Compound & Space group & Case & Functional & Remark & Result & measured \\
\hline
Al$_5$InN$_6$ & P3m1 & biaxial ε$_∥$ = -2%, (0001) plane & GLLB-SC & doubtful: the differences between the cells may be largely numerical noise or rounding & directional harmonic mean hole mass ⟨1/m$_h$*⟩⁻¹ 0.893 mₑ & - \\
gamma-elemental nitrogen & - & - & MACE-MPA-0+D3(BJ) (machine-learned potential) & doubtful: it relaxed to a cell whose proportions differ from the given one's by over 8% & mean atomic volume 24.2 Å³ per atom & - \\
Pb$_3$Sr$_4$O$_{10}$ & I4/mmm & - & DFT-HSE06 & - & computed E$_g$ 0.74 eV & - \\
Fe$_2$Ta$_2$LaSr$_3$O$_{12}$ & P1 & ferromagnetic & DFT-PBEsol & - & computed E$_g$ 0.00 eV & - \\
PbCu$_2$SeS$_2$ & Cc & at the lattice parameters of Cu$_2$GeSeS$_2$ & DFT (LDA) & - & DOS within ~0.4 eV of E$_F$ 0.398 states/eV per atom & - \\
Pb$_4$SrTe$_2$Se$_3$ & Cm & - & DFT-PBEsol & - & formation enthalpy -0.74 eV/atom & - \\
O'3-NaNiO2 & C2/m & +0.75% biaxial strain in the (001) plane & DFT-r2SCAN & - & unit cell dimension a 5.365 Å; cell parameter along the b axis 2.850 Å; c-axis length 5.525 Å; theoretical density 4.793 g/cm3; mean nearest-neighbor separation 2.006 Å; minimum first-shell coordination distance d$_{min}$ of Na 2.310 Å & NaNiO2 (C2/m): a = 5.321, b = 2.844, c = 5.582 Å (powder diffraction, on the paper's own axes); unstrained NaNiO2 (monoclinic low-temperature form, C2/m): density = 4.72 g/cm³ \\
Cu$_2$Ru$_3$Ba & P6/mmm & - & DFT-r2SCAN & - & mean atomic volume 17.2 Å³ per atom & - \\
C$_8$H$_{16}$N$_2$O$_8$S$_2$ & P$\bar{1}$ & at 2 GPa & rVV10 & - & lowest zone-center optical phonon frequency (negative if imaginary) 41.36 cm⁻¹ & - \\
SnZr$_2$S$_6$ & P$\bar{3}$m1 & biaxial ε$_∥$ = -3.6%, (0001) plane & HSE06+D3 & - & ε$_{zz}$ (z normal to the (0001) plane) 1.541 % & - \\
C16H10ZnN4S4 & C2 & - & DFT (LDA) & - & CBM effective mass 2.69 mₑ & - \\
Ta2W6NbCo & Amm2 & - & r2SCAN+rVV10 & - & formation enthalpy 0.01 eV/atom & - \\
Sn$_4$Si$_9$C & Cm & - & AM05 & - & mean atomic volume 21.4 Å³ per atom & - \\
CuSc$_3$O & Cmcm & - & DFT-PBEsol & - & computed E$_g$ 0.00 eV & - \\
GaNi$_2$Mn & P4/mmm & - & PBEsol+SOC & - & magnetic moment 1.06 μ_B/atom & GaNi2Mn (phase not stated): saturation moment per atom = 1.04 μB (ground-state moment) \\
C$_{10}$H$_8$N$_6$ & P2$_1$ & at 0.5 GPa & HLE16 & - & computed E$_g$ 3.90 eV & - \\
Ba2Os3O8 & C2/m & - & DFT-PBEsol & - & mean atomic volume 14.9 Å³ per atom & - \\
MoMnIrGe & F-43m & -2% uniaxial strain along [001] & DFT-PBEsol & doubtful & magnetic moment 0.53 μ_B/atom & - \\
barium aluminum niobate & Fm$\bar{3}$m & biaxial ε$_∥$ = +2%, (111) plane & DFT-r2SCAN & doubtful: the result may have an error that comes from the set-up or the analysis & CBM effective mass 1.12 mₑ & - \\
AuGaSe2 & P42/m & - & rSCAN & - & formation enthalpy -0.44 eV/atom & - \\
NiRu$_2$Mo & P4/mmm & +1.6% axial strain in the [100] direction & HSE12 & - & computed E$_g$ 0.00 eV & - \\
CuPd$_2$Fe & I4/mmm & udud magnetic order & DFT-r2SCAN & - & magnetic moment 0.00 μ_B/atom & - \\
PbV$_3$C & Cmcm & at the lattice parameters of V$_3$GeC & DFT-PBEsol & - & computed E$_g$ 0.00 eV & - \\
caesium lead triiodide & Cmcm & at the lattice parameters of TlPbI$_3$ & LAK & - & CBM effective mass 0.51 mₑ & - \\
AlPt$_{12}$Fe$_3$ & P4/mmm & - & PBEsol+DMFT & - & largest persistent d-electron local moment in the paramagnet 2.875 Bohr magnetons; maximum equal-time d-shell moment 3.019 Bohr magnetons & - \\
Lu$_2$C$_3$N$_6$ & C2/m & at the lattice parameters of Y$_2$C$_3$N$_6$ & DFT-PBEsol & - & computed direct band gap 2.633 eV & - \\
RuCs$_4$O$_4$ & C2/m & - & rMS-RPBEl & - & magnetic moment 0.22 μ_B/atom & - \\
Cd$_2$Co$_2$Ir$_2$ZrHf & P$\bar{4}$m2 & - & DFT-HSE06 & - & formation enthalpy -0.27 eV/atom & - \\
HgCd$_3$S$_3$Se & P4/mmm & - & DFT-HSE06 & - & DOS within ~0.2 eV of E$_F$ 0.064 states/eV per atom & - \\
Al$_2$Cu$_3$Sr & P6/mmm & - & SevenNet-0 (machine-learned potential) & - & G$_H$ 31.09 GPa; Young's modulus E in the Hill approximation 82.45 GPa; single-crystal elastic constant C11 105.6 GPa; single-crystal elastic constant C12 54.01 GPa; single-crystal elastic constant C13 63.96 GPa; single-crystal elastic constant C33 149.6 GPa & - \\
PtPd$_3$CoFe$_5$ & Pmm2 & - & DFT-HSE06 & doubtful: it includes the strain energy of another functional's geometry & formation enthalpy -0.30 eV/atom & - \\
SnGe$_4$Si$_7$ & P3m1 & biaxial ε$_∥$ = -1.5%, (0001) plane & GFN1-xTB (tight binding) & - & elastic strain energy 5.318 meV atom⁻¹; mean in-plane stress (negative in compression) -2.410 GPa & - \\